Simulation summary

Fe8Ga (space group I4/mmm) by PBEsol+SOC => magnetic moment 2.1 μB per atom
Ta3W6NbCo2 intermetallic (space group Immm, no. 71) by rVV10 => magnetic moment 0.2 μB per atom
cerium chromium nitride (Ce3CrN) (space group Pm-3m, no. 221) by PBEsol+SOC => magnetic moment 0.4 μB per atom
MnAu5 intermetallic (space group Cmmm, no. 65) by WC => magnetic moment 0.7 μB per atom
bismuth chromium fluoride (BiCrF6) (space group R-3, no. 148) by GGA-PBEsol => magnetic moment 0.4 μB per atom
scandium copper phosphide (Sc6CuP2) (space group P-62m, no. 189) by PBEsol+SOC => magnetic moment 0.0 μB per atom
TiCoAuGa intermetallic (space group I-4m2, no. 119), P = 4 GPa by PBEsol+SOC => magnetic moment 0.3 μB per atom
wolframite NiO4W by B1WC (remark: not the ground state) => magnetic moment 0.3 μB per atom
NiPtCuAl intermetallic (space group Pmmm, no. 47), with the lattice vectors of AgPtCuAl by LDA (VWN) => magnetic moment 0.0 μB per atom
nickel rhenium oxide (NiRe2O8) (space group P-3m1, no. 164), +3% biaxial strain in (0001), no Poisson relaxation by rVV10 => magnetic moment 0.2 μB per atom
NbCo2Cu intermetallic (space group P4/mmm, no. 123), with the lattice vectors of NbRh2Cu by LDA (VWN) => magnetic moment 0.0 μB per atom
TiNiCo4 intermetallic (space group F-43m, no. 216) by r²SCAN (remark: doubtful) => magnetic moment 1.0 μB per atom
O6RuSrTe (space group P312, no. 149), uniaxial [0001] strain of -2.4%, laterally clamped by HSE => magnetic moment 0.2 μB per atom
CoNi3 intermetallic (space group R-3m, no. 166), (0001) biaxial strain, ε = +0.8% by r2SCAN+rVV10 => magnetic moment 1.0 μB per atom; vs expt.: unstrained CoNi3 (Fm-3m): saturation moment per atom = 0.9 μB (extrapolated to 0 K and infinite field, magnetic induction)
Ti3Mn2Fe intermetallic (space group P4/mmm, no. 123), (001) biaxial strain, ε = -1.5% by GGA-PBEsol => magnetic moment 0.0 μB per atom
sodium molybdenum bromide (Na2MoBr6) (space group R-3, no. 148), uniaxial [11-20] strain of -4.5%, laterally clamped by HISS => magnetic moment 0.2 μB per atom
Heusler Fe2MnSi, (110) biaxial strain, ε = -0.8% by PBEsol+SOC => magnetic moment 0.7 μB per atom; vs expt.: unstrained Fe2MnSi (Fm-3m): saturation moment per atom = 0.4625 μB (2 K, spontaneous magnetization)
sodium dysprosium sulfide (NaDyS2) (space group R-3m, no. 166), +2% biaxial strain in (11-20), no Poisson relaxation by GGA-PBEsol => magnetic moment 1.2 μB per atom
CGa2Gd6O (space group Fm-3m, no. 225) by GGA-PBEsol => magnetic moment 4.3 μB per atom
chromium silicide (Cr3Si) (space group Fm-3m, no. 225), [001] axis strained uniaxially by -0.8% by GGA-PBEsol => magnetic moment 0.2 μB per atom
MoV2S6 (space group R-3), on the lattice of MoSn2S6 by rVV10+SOC => magnetic moment 0.4 μB per atom
hafnium chromium nitride (Hf2CrN3) (space group Immm, no. 71) by HISS => magnetic moment 0.6 μB per atom
rubidium manganese iodide (Rb2MnI4) (space group I4/mmm, no. 139), (001) biaxial strain, ε = -0.75% by optB86b-vdW+U => magnetic moment 0.0 μB per atom
gold chromium oxide (Au2CrO2) (space group P-3m1, no. 164), +1% biaxial strain in (0001), no Poisson relaxation by GGA-PBEsol (remark: doubtful: the k-mesh, or the interpolation on it, may be too coarse) => magnetic moment 0.5 μB per atom
VPd3Au2 intermetallic (space group Cmmm, no. 65) by optB86b-vdW (remark: not the ground state) => magnetic moment 0.3 μB per atom
MgGdCu2 intermetallic (space group Fm-3m, no. 225) by r²SCAN => magnetic moment 1.9 μB per atom
chromium aluminum hydride (CrAlH6) (space group R-3, no. 148) by PBEsol+U => magnetic moment 0.4 μB per atom
Ag2RuBr6 (space group Fm-3m), on the lattice of K2RuBr6 by PBEsol+SOC => magnetic moment 0.2 μB per atom
ScRhFeCd intermetallic (space group F-43m, no. 216) by HSE => magnetic moment 0.6 μB per atom
Fe3GaIn2Nb3Ni3 (space group Imm2, no. 44) by LDA => magnetic moment 0.3 μB per atom
MnCoRuSn intermetallic (space group Pmmm, no. 47) by r²SCAN => magnetic moment 1.1 μB per atom
TiMn2O6 (space group P-31m) by r²SCAN (remark: not the ground state) => magnetic moment 0.7 μB per atom